With MACE-MPA-0 (machine-learned potential), we obtain for orthorhombic Pd2PtNi5 (Cmmm) a polycrystalline shear modulus in the Voigt-Reuss-Hill approximation of 79.42 GPa, an aggregate Young's modulus Y (VRH) of 209.8 GPa, a max. Γ phonon freq. (computed cell) of 234.1 cm⁻¹, an enthalpy of mixing ΔH_mix from the Cmmm end members Pt3Ni5 and Pd3Ni5 of 3.740 meV atom⁻¹, a Voigt-Reuss-Hill Poisson ratio ν_VRH of 0.321 and a longitudinal wave speed cL in a polycrystal of 5.134 km/s.

Calculations on orthorhombic KRbGeI4 (Cmcm) with PET-MAD-S 1.6+D3(BJ) (machine-learned potential) yield a θD^el of 125.1 K.

With r2SCAN, we obtain for the (001) facet of cubic YPo (Fm-3m) (d_slab = 15.6 Å) an average nearest-neighbor distance ⟨dNN⟩ of 3.140 angstrom, an extent of the slab's atomic coordinates along the surface normal of 14.04 angstrom and a smallest interatomic separation of 3.071 angstrom.

With PBEsol, we obtain for the (001) facet of orthorhombic Ti2Pt3 (Cmcm) (d_slab = 9.2 Å) a near-Fermi-level density of states (DOS, window half-width ≈ 0.2 eV) of 0.667 states/eV per atom.

Calculations on a neutral Sc-on-Ga antisite defect (ScGa) (next to 5 Ga, 5 Ni and 2 Sc) in monoclinic ScNi5Ga7 (C2) (26 atoms per supercell) with OFR2 yield a near-Fermi-level density of states (DOS, window half-width ≈ 0.4 eV) of 0.509 states/eV per atom.

With r2SCAN, we obtain for W replacing Ti (WTi) (14-fold site) in tetragonal ordered TiPtCuIn0.5Al0.5 (P-4m2) (1 out of 8) a near-Fermi-level density of states (DOS, window half-width ≈ 0.4 eV) of 0.352 states/eV per atom.

Calculations on tetragonal FePt2Zn (P4/mmm) with r2SCAN yield a longitudinal wave speed cL in a polycrystal of 4.550 km/s, an isotropic aggregate VS of 2.317 km/s and a θD^el of 320.4 K.

Calculations on Te substituting for Sb (site 4 of 5) in Al6AsSb5 (Cm) (1 in 30) with HSE06 yield a theoretical largest energy gap near the Fermi level of 1.475 eV and a theoretical E_gap (HOMO-LUMO) of 0.000 eV.

Calculations on trigonal NiAl5 (P-3m1) with PBEsol yield a heat of formation of -0.15 eV atom⁻¹.

With LDA, we obtain for a sheet of SnPS3 (R-3) (2 layers) a me* of 0.76 m_0.

With HSE06, we obtain for Br replacing S (BrS) in orthorhombic ordered CdS0.25Te0.75 (Pmm2) (1 out of 4) a ΔE_sub of 0.81 eV.

Calculations on BaMoF6 (R-3) with PBEsol yield a near-Fermi-level density of states (DOS, window half-width ≈ 0.4 eV) of 0.519 states/eV per atom, a spin polarization P close to the Fermi level of 100 % and a maximum local spin moment of 1.232 μB.

Calculations on a neutral Ge-on-Ga antisite defect (GeGa) in hexagonal Ca3RhGa3Ge2 (P-62m) (27 atoms per supercell) with r2SCAN yield a near-Fermi-level density of states (DOS, window half-width ≈ 0.4 eV) of 0.399 states/eV per atom.

Calculations on In replacing Al (InAl) in hexagonal Mg3Pt3Al2 (P63/mcm) (1 out of 8) with r2SCAN yield a near-Fermi-level density of states (DOS, window half-width ≈ 0.4 eV) of 0.341 states/eV per atom.

Calculations on Au replacing Si (AuSi) in tetragonal Hf3Si2 (P4/mbm) (1 out of 12) with vdW-DF-cx (remark: doubtful: it includes the strain energy of another functional's geometry) yield a ΔE_sub of 1.50 eV.

With HSE06, we obtain for the (110) facet of orthorhombic HfTaW2Si2 (Fmm2) (d_slab = 6.5 Å) a theoretical VBM–CBM gap of 0.00 eV.

With r2SCAN, we obtain for tetragonal ordered Mg0.5Zn0.5Hf2 (P4/mmm) a unit-cell parameter a of 3.181 angstrom, a c-axis lattice parameter of 12.46 angstrom, a density ρ of 10.59 g/cc, an average nearest-neighbor distance ⟨dNN⟩ of 2.990 angstrom and a smallest interatomic separation of 2.876 angstrom.

Calculations on the (11-20) facet of trigonal AlSiCN (P3m1) (d_slab = 10.8 Å) with PET-OMat-S (machine-learned potential) yield a specific surface energy of 2.41 J m-2.

Calculations on monoclinic V5Ru2 (C2/m) with BLYP (remark: doubtful: it includes the strain energy of another functional's geometry) yield a heat of formation of -0.29 eV atom⁻¹.

With PET-MAD-S 1.6+D3(BJ) (machine-learned potential), we obtain for rhombohedral ZrSeHI (R3m) a stiffness matrix element C44 of 10.25 GPa and a Voigt-Reuss-Hill Poisson ratio ν_VRH of 0.222.

Calculations on Pd replacing Ni (PdNi) (site 1 of 2) in hexagonal HfTaNi6 (P-6m2) (1 out of 18) with SOGGA yield a ΔE_sub of -0.06 eV.

With r2SCAN, we obtain for Nb replacing Mg (NbMg) in chalcopyrite MgSiAs2 (1 out of 16) a unit-cell parameter a of 5.919 angstrom, a c-axis lattice parameter of 10.69 angstrom, a mean distance between the dopant and its 4 nearest neighbours of 2.596 angstrom and a volume change per atom of 0.106 %.

With r2SCAN, we obtain for hexagonal UHg2 (P6/mmm) a near-Fermi-level density of states (DOS, window half-width ≈ 0.2 eV) of 0.611 states/eV per atom, a Fermi velocity averaged over the Fermi surface of 3.484 10⁵ m/s, a spin polarization P close to the Fermi level of 46.10 % and a maximum local spin moment of 3.067 μB.

With MACE-MPA-0 (machine-learned potential), we obtain for a neutral Co vacancy (site 2 of 5) in Mn2FeCo5B4 (Cm) (36-atom cell, from the pure elements) an E_form of 1.67 eV.

Calculations on the (100) facet of tetragonal PdTl2Br2Cl4 (I4/mmm) (d_slab = 10.4 Å) with PBEsol yield a conduction band minimum below the vacuum level of 6.11 eV.

With LDA, we obtain for a thin film exposing the (11-20) face of FePt2Au (about 8 Å thick, with copper in place of the outermost gold) a magnetization M of 0.92 Bohr magnetons per atom.

Calculations on C14 Laves phase YbCd2 with r2SCAN (remark: doubtful) yield a near-Fermi-level density of states (DOS, window half-width ≈ 0.4 eV) of 3.529 states/eV per atom.

Calculations on hexagonal Ta4SnC2As (P-6m2) with PBEsol yield a heat of formation of -0.56 eV atom⁻¹.

Calculations on Ge substituting for Sb in YScSb2 (R-3m) (1 in 14) with r2SCAN+SOC (remark: doubtful: it includes the strain energy of another functional's geometry) yield a ΔE_sub of 1.06 eV.

Experimentally, bulk Al2O3 (hR10, R-3c) has a band gap of 8.7 eV (ceramic, >99% purity). With LDA, we obtain for the (100) facet of theta-Al2O3 (C2/m) (d_slab = 22.9 Å) a theoretical direct gap Eg,dir of 4.628 eV.

Calculations on the (100) facet of orthorhombic MgGaNO (Pca21) (d_slab = 8.4 Å) with SOGGA (remark: doubtful: it includes the strain energy of another functional's geometry) yield a specific surface energy of 1.60 J m-2.

In the lab, ZnPo (F-43m) shows a = 6.309 Å (X-ray powder diffraction). With r2SCAN, we obtain for cubic ZnPo (F-43m) a unit-cell parameter a of 6.325 angstrom.